DFT results

At the the learned potential PET-MAD, at its own relaxed structure and not DFT's level, CaAl2S4 [Cccm] shows an equilibrium volume predicted by a machine-learned interatomic potential of 22.06 Å3/atom, a MLIP formation energy (MLIP-relaxed structures) of -1.619 eV atom⁻¹ and a ML-potential decomposition energy (negative if stable, all structures relaxed with the same potential) of 19 meV atom⁻¹.
According to the learned potential PET-MAD, at its own relaxed structure and not DFT's, ZnAl2O4 [R-3] has an equilibrium volume predicted by a machine-learned interatomic potential of 12.11 Å3/atom, a MLIP formation energy (MLIP-relaxed structures) of -2.831 eV atom⁻¹ and a ML-potential decomposition energy (negative if stable, all structures relaxed with the same potential) of 73 meV atom⁻¹. As measured, ZnAl2O4 (Fd-3m) has a volume of 9.44 Å³/atom (diffraction). As measured, ZnAl2O4 (cubic, Fd-3m) has a formation enthalpy of -2067 kJ/mol.
At the the learned potential PET-MAD, at its own relaxed structure and not DFT's level, SbSe2 [#12] shows an equilibrium volume predicted by a machine-learned interatomic potential of 29.90 Å3/atom, a MLIP formation energy (MLIP-relaxed structures) of -0.234 eV atom⁻¹ and a ML-potential decomposition energy (negative if stable, all structures relaxed with the same potential) of 2 meV atom⁻¹.
At the the learned potential PET-OMat, at its own relaxed structure and not DFT's level, Co3WN5 [#143] shows an equilibrium volume predicted by a machine-learned interatomic potential of 18.31 Å3/atom, a MLIP formation energy (MLIP-relaxed structures) of 0.020 eV atom⁻¹ and a ML-potential decomposition energy (negative if stable, all structures relaxed with the same potential) of 136 meV atom⁻¹.
According to the learned potential PET-MAD, at its own relaxed structure and not DFT's, ZrSi2N4 [#122] has an equilibrium volume predicted by a machine-learned interatomic potential of 10.50 Å3/atom, a MLIP formation energy (MLIP-relaxed structures) of -1.308 eV atom⁻¹ and a ML-potential decomposition energy (negative if stable, all structures relaxed with the same potential) of 147 meV atom⁻¹.
At the the learned potential PET-MAD, at its own relaxed structure and not DFT's level, BiGaZrO5 [#9] shows an equilibrium volume predicted by a machine-learned interatomic potential of 13.90 Å3/atom, a MLIP formation energy (MLIP-relaxed structures) of -2.409 eV atom⁻¹ and a ML-potential decomposition energy (negative if stable, all structures relaxed with the same potential) of 64 meV atom⁻¹.
At the the learned potential PET-MAD, at its own relaxed structure and not DFT's level, ZrF4 (zirconium tetrafluoride) [#69] shows an equilibrium volume predicted by a machine-learned interatomic potential of 12.71 Å3/atom, a MLIP formation energy (MLIP-relaxed structures) of -4.037 eV atom⁻¹ and a ML-potential decomposition energy (negative if stable, all structures relaxed with the same potential) of 17 meV atom⁻¹. In experiments on ZrF4 (C2/c), the formation enthalpy is -445 kcal/mol (single crystal, 298 K). In experiments on ZrF4 (P42/m), the volume is 12.04 Å³/atom (293 K, diffraction).
According to the learned potential PET-MAD, at its own relaxed structure and not DFT's, Ba2CuC2 [#71] has an equilibrium volume predicted by a machine-learned interatomic potential of 31.78 Å3/atom, a MLIP formation energy (MLIP-relaxed structures) of -0.046 eV atom⁻¹ and a ML-potential decomposition energy (negative if stable, all structures relaxed with the same potential) of 85 meV atom⁻¹.
According to the learned potential PET-MAD, at its own relaxed structure and not DFT's, Y6CdO10 [#146] has an equilibrium volume predicted by a machine-learned interatomic potential of 15.44 Å3/atom, a MLIP formation energy (MLIP-relaxed structures) of -3.448 eV atom⁻¹ and a ML-potential decomposition energy (negative if stable, all structures relaxed with the same potential) of 138 meV atom⁻¹.
At the the learned potential PET-MAD, at its own relaxed structure and not DFT's level, SrSnF6 [#167] shows an equilibrium volume predicted by a machine-learned interatomic potential of 17.83 Å3/atom, a MLIP formation energy (MLIP-relaxed structures) of -3.318 eV atom⁻¹ and a ML-potential decomposition energy (negative if stable, all structures relaxed with the same potential) of 23 meV atom⁻¹.
According to the learned potential PET-MAD, at its own relaxed structure and not DFT's, ZnAu2O4 [#48] has an equilibrium volume predicted by a machine-learned interatomic potential of 14.64 Å3/atom, a MLIP formation energy (MLIP-relaxed structures) of -0.434 eV atom⁻¹ and a ML-potential decomposition energy (negative if stable, all structures relaxed with the same potential) of 165 meV atom⁻¹.
According to the learned potential PET-MAD, at its own relaxed structure and not DFT's, CuTa2O6 [I41/amd] has an equilibrium volume predicted by a machine-learned interatomic potential of 12.23 Å3/atom, a MLIP formation energy (MLIP-relaxed structures) of -2.429 eV atom⁻¹ and a ML-potential decomposition energy (negative if stable, all structures relaxed with the same potential) of 135 meV atom⁻¹.